## fluorite-type LaH2 (Fm-3m)
PBE+D3(BJ) results
Debye temperature (elastic): 339.5 K
measured: Debye temperature = 348 K (calorimetric, low-temperature heat capacity)

## Pd2CuAu (P3m1)
PET-OMat-S (machine-learned potential) results
polycrystalline shear modulus in the Voigt-Reuss-Hill approximation: 42.42 GPa
isotropic Young's modulus in the Voigt–Reuss–Hill (VRH) scheme: 116.4 GPa
C11: 209.9 GPa
C12: 133.8 GPa
C13: 108.7 GPa
C33: 237.2 GPa

## beta-Li3N (P63/mmc)
PET-OMAD-S (machine-learned potential) results
V/N: 8.4 Å³/atom
measured: Li3N (P6/mmm): volume = 11.36 Å³/atom (diffraction)

## cubic BAs (F-43m)
DFT-PBEsol results
lattice thermal conductivity (κ_xx + κ_yy + κ_zz)/3 at 300 K: 1218 W m-1 K-1
Tr(κ_L)/3 at 300 K with zero isotopic mass variance: 1397 W m-1 K-1
measured: thermal conductivity = 1300 W/(m K) (cubic)